{"compound": "CrB-type VB", "system": "(100) plane strained biaxially by -1.2%", "method": "optB88-vdW", "cell volume per atom [Å3/atom]": 9.0, "lab value": "unstrained VB (Cmcm): volume 9.43 Å³/atom (diffraction)"}
{"compound": "Pt4S3Se2Te3", "space_group": "P3m1, No. 156", "method": "rev-vdW-DF2", "remark": "doubtful", "near-Fermi-level density of states (DOS, window half-width ≈ 0.4 eV) [states/eV per atom]": 0.525}
{"compound": "Hg2Pb2TeSe3", "space_group": "Fmm2", "method": "DFT-PBEsol", "highest Γ-point phonon frequency of the simulation cell [cm-1]": 156.1}
{"compound": "Pt4Ir", "space_group": "I4/m, No. 87", "system": "-1% axial strain in the [110] direction", "method": "DFT-HSE06", "near-Fermi-level density of states (DOS, window half-width ≈ 0.2 eV) [states/eV per atom]": 0.982, "energy relative to the unstrained structure [meV/atom]": 0.793, "longitudinal stress in uniaxial tension (+) or compression (−) [GPa]": -1.987}
{"compound": "CaNa2Cl4", "space_group": "C2/m, No. 12", "method": "r2SCAN+D3(BJ)", "electron effective mass m* [m0]": 0.98}
{"compound": "In6Si5", "space_group": "R-3c, No. 167", "method": "PET-MAD-S 1.6 (machine-learned potential)", "formation energy per atom [eV atom⁻¹]": 0.27}
{"compound": "Pt2Ge", "space_group": "I4/mmm, No. 139", "method": "DFT-PBEsol", "basal-plane ρλ [10⁻¹⁶ Ω m²]": 16.38, "ρλ along the c-axis [10⁻¹⁶ Ω m²]": 6.740}
{"compound": "ordered Hf0.2Ti0.8S2", "space_group": "C2/m, No. 12", "system": "(001) plane strained biaxially by -1.6%", "method": "PBEsol0", "computed band gap [eV]": 1.22}
{"compound": "ordered ZnSe0.2Te0.8", "space_group": "I-4, No. 82", "method": "DFT-PBEsol", "cell volume per atom [Å3/atom]": 26.7}
{"compound": "ZnSe", "space_group": "P6_3/mmc, No. 194", "method": "DFT-PBEsol", "remark": "without LO-TO splitting", "maximum zone-center phonon frequency (no LO-TO splitting) [cm-1]": 192, "lab value": "ZnSe (zincblende, F-43m): highest zone-centre phonon 207 cm⁻¹ (Raman scattering)"}
{"compound": "tetragonal CHN", "space_group": "I4mm", "system": "at 4.5 GPa", "method": "PET-OMAD-S+D3(BJ) (machine-learned potential)", "remark": "without LO-TO splitting", "maximum zone-center phonon frequency (no LO-TO splitting) [cm-1]": 3020}
{"compound": "Ga2NiFe5", "space_group": "I4/mmm, No. 139", "system": "(100) plane strained biaxially by -3%", "method": "r2SCAN+rVV10", "magnetic moment [μ_B/atom]": 1.55}
{"compound": "MgCsN3O6", "space_group": "R3, No. 146", "method": "DFT-PBEsol", "incompressibility [GPa]": 31}
{"compound": "Mg4Zn2GeO8", "space_group": "I4/mmm", "method": "DFT-PBEsol", "electron effective mass m* [m0]": 0.28}
{"compound": "W5Ta2", "space_group": "R-3m, No. 166", "method": "EAM (force field)", "polycrystalline shear modulus in the Voigt-Reuss-Hill approximation [GPa]": 126.5, "E_VRH [GPa]": 328.1, "second-order elastic constant C11 [GPa]": 446.9, "second-order elastic constant C12 [GPa]": 188.4, "second-order elastic constant C13 [GPa]": 177.7, "second-order elastic constant C33 [GPa]": 443.7}
{"compound": "fluorite-type SrCl2", "system": "uniaxial [110] strain of -2.4%, laterally clamped", "method": "PBEsol+D3(BJ)", "softest optical mode frequency at q = 0 (negative if unstable) [cm-1]": 158.3}